Computed values

TaVO5 (space group I4mm), at 10 GPa by PET-OMat-S+D3(BJ) (machine-learned potential) -> volume per atom 16.0 Å³ per atom [measured: TaVO5 (Pnma) at ambient pressure: volume = 16.19 Å³/atom (diffraction)]
simple cubic Bi by WC -> electronic DOS in a window of about ±0.2 eV centered on the Fermi energy 0.567 states/eV per atom, Fermi-surface average of v_F 16.52 10⁵ m/s
ordered Si₂.₅Ge₀.₅C₂ (space group I4̄, no. 82), ε_biax = +1% in the (001) plane by rev-vdW-DF2 -> strain energy E_s 2.510 meV/atom, ⟨σ_∥⟩ (tension positive) 3.248 GPa
GaAl4PAs4 (space group R3m), +2% biaxial strain in the (0001) plane, other dimensions held by r2SCAN meta-GGA -> strain energy E_s 10.51 meV/atom, ⟨σ_∥⟩ (tension positive) 3.593 GPa
PdNi (space group Pmmn, no. 59) by r2SCAN meta-GGA -> calculated bandgap 0.00 eV
WTaS3Te, sheet by r2SCAN meta-GGA -> electronic DOS in a window of about ±0.2 eV centered on the Fermi energy 0.358 states/eV per atom
ordered AlP₀.₅As₀.₅ (space group P3m1, no. 156) by HSE06@PBE -> calculated minimum direct energy gap 2.697 eV
anti-Ruddlesden-Popper Ca₄Sb₂O (space group I4/mmm, no. 139), ε_biax = -2% in the (001) plane by PET-OMat-S (machine-learned potential) -> strain energy E_s 7.054 meV/atom, ⟨σ_∥⟩ (tension positive) -2.282 GPa